{"compound": "β-GaS", "space_group": "P63/mmc", "method": "PBE+D3(BJ)", "shear modulus (Hill average) [GPa]": 21.39, "Young's modulus (Hill average) [GPa]": 53.35, "elastic constant C11 [GPa]": 109.9, "elastic constant C12 [GPa]": 29.66, "elastic constant C13 [GPa]": 10.73, "observed": "C11 157 GPa (β, single crystal, Brillouin scattering), C12 35.7 GPa (single crystal), C13 14.3 GPa (single crystal)"}
{"compound": "antifluorite Rb₂Se", "space_group": "Fm3̄m", "method": "r²SCAN+D4", "volume [Å³ per atom]": 43.1, "observed": "volume 42.97 Å³/atom (diffraction)"}
{"compound": "W2MoVS8", "space_group": "Pmm2", "method": "PBE+D3(BJ)", "longest distance from W to its first shell of neighbours [Å]": 2.403}
{"compound": "4H-SiC", "system": "-1.2% isotropic strain within the (0001) plane", "method": "non-SCC DFTB (tight binding)", "lowest optical phonon at the zone centre (negative if imaginary) [cm⁻¹]": 205.8}
{"compound": "cubic LaAlO₃", "system": "+1% isotropic strain within the (001) plane", "method": "PBE", "mean electron mass [electron masses]": 0.55}
{"compound": "Cd2SeSO8", "space_group": "Amm2", "system": "-1.6% biaxial strain in the (001) plane", "method": "PBE", "hole mass (harmonic mean over directions) [m_e]": 1.652, "energy relative to the unstrained cell [meV/atom]": 3.232, "mean in-plane stress, positive in tension [GPa]": -2.014}
{"compound": "ordered NbAs₀.₂₅P₀.₇₅", "space_group": "Pmm2", "system": "+2% isotropic strain within the (001) plane", "method": "r2SCAN", "longest distance from Nb to its first shell of neighbours [Å]": 2.628, "strain normal to the (001) plane [%]": -1.692}
{"compound": "Zr₂Si₃CGe₄", "space_group": "R3m", "method": "PBE", "remark": "doubtful", "density of states within about 0.2 eV of the Fermi level [states/eV per atom]": 0.531}
{"compound": "IrCo3", "space_group": "Cmmm", "system": "+1.5% biaxial strain in the (001) plane", "method": "PBEsol", "density of states within about 0.2 eV of the Fermi level [states/eV per atom]": 1.337, "mean Fermi velocity [10⁵ m/s]": 2.995, "spin polarisation near the Fermi level [%]": -39.50, "largest spin moment on one atom [μB]": 1.864, "energy relative to the unstrained cell [meV/atom]": 7.073, "mean in-plane stress, positive in tension [GPa]": 6.586}
{"compound": "AsF5", "space_group": "P63/mmc", "method": "rev-vdW-DF2", "volume [Å³ per atom]": 14.6, "observed": "volume 15.42 Å³/atom (diffraction)"}
{"compound": "B2 ErZn", "space_group": "Pm3̄m", "system": "uniaxially strained by +2% along [110]", "method": "PBE", "net moment [μB per atom]": 1.19}
{"compound": "Na₃OCl", "space_group": "Pm3̄m", "system": "+1% isotropic strain within the (111) plane", "method": "LDA", "volume [Å³ per atom]": 17.1, "observed": "unstrained Na3OCl (Pm-3m): volume 18.18 Å³/atom (diffraction)"}